With hybrid DFT (HSE06), we obtain for orthorhombic O$_{16}$SrTa$_{6}$ (space group Amm2, orthorhombic) a calculated lowest direct bandgap of 4.54 eV and a calculated E$_{gap}$ with SO coupling of 3.87 eV.

With hybrid DFT (HSE06), we obtain for rhombohedral AlBa$_{2}$O$_{6}$Ta (space group R$\bar{3}$m, rhombohedral) a calculated lowest direct bandgap of 5.04 eV and a calculated E$_{gap}$ with SO coupling of 5.01 eV.

Calculations on rhombohedral H$_{6}$LuN$_{3}$ (space group R$\bar{3}$c, rhombohedral) with hybrid DFT (HSE06) yield a calculated lowest direct bandgap of 4.82 eV, a calculated E$_{gap}$ with SO coupling of 4.76 eV, a calculated density of 4.19 g cm⁻³ and an E$_{hull}$ (compound itself excluded from the hull) of 17 meV/atom.

With hybrid DFT (HSE06), we obtain for monoclinic O$_{8}$Si$_{3}$Sr$_{2}$ (space group P2$_{1}$, monoclinic) a calculated lowest direct bandgap of 6.21 eV, a calculated E$_{gap}$ with SO coupling of 6.21 eV, a calculated density of 3.41 g cm⁻³ and an E$_{hull}$ (compound itself excluded from the hull) of 24 meV/atom.

With hybrid DFT (HSE06), we obtain for orthorhombic Ga$_{2}$O$_{5}$Zr (space group Cmcm, orthorhombic) a calculated lowest direct bandgap of 5.37 eV.

With hybrid DFT (HSE06), we obtain for orthorhombic B$_{2}$O$_{5}$Th (space group Pmn2$_{1}$, orthorhombic) a calculated lowest direct bandgap of 5.95 eV and a calculated density of 7.75 g cm⁻³. As measured, B2O5Th (monoclinic, C2/m) has a density of 5.53 g/cm³.

With hybrid DFT (HSE06), we obtain for monoclinic La$_{3}$O$_{6}$Sc (space group P2$_{1}$/c, monoclinic) a calculated lowest direct bandgap of 5.95 eV, a calculated E$_{gap}$ with SO coupling of 5.87 eV, a calculated density of 6.10 g cm⁻³ and an E$_{hull}$ (compound itself excluded from the hull) of 94 meV/atom.

With HSEsol, we obtain for trigonal CuO$_{4}$Sc$_{2}$Tl (space group P$\bar{3}$m1, trigonal) a calculated lowest direct bandgap of 0.83 eV, a calculated E$_{gap}$ with SO coupling of 0.58 eV, a calculated density of 6.59 g cm⁻³ and an E$_{hull}$ (compound itself excluded from the hull) of 57 meV/atom.

With DFT (r2SCAN), we obtain for Ni2Th7O12 (space group I4/mmm) a calculated lowest direct bandgap of 0.57 eV.

With hybrid DFT (HSE06), we obtain for tetragonal O$_{2}$TeTm$_{2}$ (space group I4/mmm, tetragonal) (remark: 4f levels left out) a calculated lowest direct bandgap of 2.94 eV and a calculated E$_{gap}$ with SO coupling of 1.36 eV.

With hybrid DFT (HSE06), we obtain for Sb2SeS2 (space group Pnma) a calculated lowest direct bandgap of 0.87 eV and a calculated E$_{gap}$ with SO coupling of 0.70 eV. Experimentally, Sb2SeS2 (alloy, Pnma) has a band gap of 1.42 eV (film, optical transmission).

Calculations on BaVO3Cl (space group Pnma) with hybrid DFT (HSE06) yield a calculated lowest direct bandgap of 3.68 eV.

With hybrid DFT (HSE06), we obtain for monoclinic NaO$_{10}$Sr$_{2}$Ta$_{5}$ (space group P2$_{1}$/m, monoclinic) a calculated lowest direct bandgap of 2.20 eV.

With hybrid DFT (HSE06), we obtain for tetragonal Ga$_{2}$MgN$_{4}$Sn (space group I$\bar{4}$, tetragonal) a calculated lowest direct bandgap of 2.39 eV.

With HSEsol, we obtain for tetragonal CaP$_{4}$Si$_{2}$Sr (space group I$\bar{4}$, tetragonal) a calculated lowest direct bandgap of 1.99 eV, a calculated E$_{gap}$ with SO coupling of 1.94 eV, a calculated density of 2.94 g cm⁻³ and an E$_{hull}$ (compound itself excluded from the hull) of 32 meV/atom.

Calculations on trigonal F$_{6}$MgZr (space group P312, trigonal) with hybrid DFT (HSE06) yield a calculated lowest direct bandgap of 9.22 eV.